GeSiO<sub>4</sub> (#113), (100) facet, t<sub>film</sub> = 6.5 Å / DFT-LDA / electron affinity: 5.93 eV
CdHfO<sub>3</sub> (#161), (11-20) facet, t<sub>film</sub> = 11.0 Å / DFT (PBEsol) / electron affinity: 4.11 eV
Mg<sub>3</sub>Zn<sub>3</sub>SSe<sub>5</sub> (#8), (010) facet, t<sub>film</sub> = 12.3 Å / HSE06@PBE / electron affinity: 3.62 eV
Cs<sub>5</sub>Sr<sub>2</sub>Sb<sub>3</sub> (#139), (100) facet, t<sub>film</sub> = 11.7 Å / DFT (PBEsol) / electron affinity: 1.93 eV
CdZnCl4, sheet / DFT-LDA / electron affinity: 4.30 eV
rock-salt KCl (Fm-3m), (001) surface, 6.2 Å film / DFT-LDA / electron affinity: 1.43 eV; vs experiment: KCl (Fm-3m): electron affinity = 0.413 eV
MgC<sub>2</sub> (#139), (001) facet, t<sub>film</sub> = 8.4 Å / DFT-LDA / electron affinity: 4.56 eV
3R-MoS<sub>2</sub>, two-dimensional crystal, 4L / PBE+D3(BJ) (remark: doubtful) / electron affinity: 4.41 eV; vs experiment: MoS2 (P63/mmc): electron affinity = 4 eV
KAgO<sub>2</sub> (#14), (010) facet, t<sub>film</sub> = 7.4 Å / DFT (PBEsol) / electron affinity: 3.76 eV
zincblende SiGe (#216), (110) facet, 3.9 Å slab, dangling bonds saturated with H / DFT (PBE) / electron affinity: 2.79 eV
Zn<sub>3</sub>CdCl<sub>8</sub> (#166), two-dimensional crystal, 1 layer thick / r²SCAN+D3(BJ) / electron affinity: 3.06 eV
thortveitite-type Mg<sub>2</sub>As<sub>2</sub>O<sub>7</sub>, (110) facet, t<sub>film</sub> = 15.5 Å / r2SCAN meta-GGA / electron affinity: 3.67 eV
Sr<sub>2</sub>ZrTiO<sub>6</sub> (#87), (100) facet, t<sub>film</sub> = 11.2 Å / DFT (PBEsol) / electron affinity: 3.15 eV
GaN, (10-10) facet, t<sub>film</sub> = 5.6 Å / HSE06@PBE / electron affinity: 3.63 eV; vs experiment: electron affinity = 4.06 eV ((10-10) face, scanning tunnelling spectroscopy in vacuum)
2H beta-GaSe, two-dimensional crystal, 2L / DFT-LDA / electron affinity: 4.37 eV; vs experiment: GaSe (phase not stated): electron affinity = 3.35 eV
InN, (10-10) facet, t<sub>film</sub> = 9.3 Å / r2SCAN meta-GGA / electron affinity: 4.75 eV; vs experiment: InN (P63mc): electron affinity = 5.8 eV (approximate)
HfTiO<sub>4</sub> (#12), (001) facet, t<sub>film</sub> = 7.2 Å / DFT (PBEsol) / electron affinity: 3.33 eV
4H-Ge, (0001) facet, 6.7 Å slab, dangling bonds saturated with H / LAK / electron affinity: 3.65 eV
BN, two-dimensional crystal / PBE+D3 / electron affinity: 1.25 eV
GeSb2S2Te2 (R3m), sheet, 1 layer / rVV10 (remark: doubtful) / electron affinity: 5.58 eV
SnGe<sub>3</sub>Te<sub>4</sub> (#8), (010) facet, t<sub>film</sub> = 10.6 Å / DFT (PBEsol) / electron affinity: 4.24 eV
ScAlO<sub>3</sub> (#161), (11-20) facet, t<sub>film</sub> = 10.1 Å / DFT (PBE) / electron affinity: 2.85 eV
HfSSe (#12), two-dimensional crystal, 3L / DFT (PBE) / electron affinity: 5.26 eV
Na<sub>2</sub>LiGaAs<sub>2</sub> (#64), (110) facet, t<sub>film</sub> = 9.2 Å / DFT (PBE) / electron affinity: 3.37 eV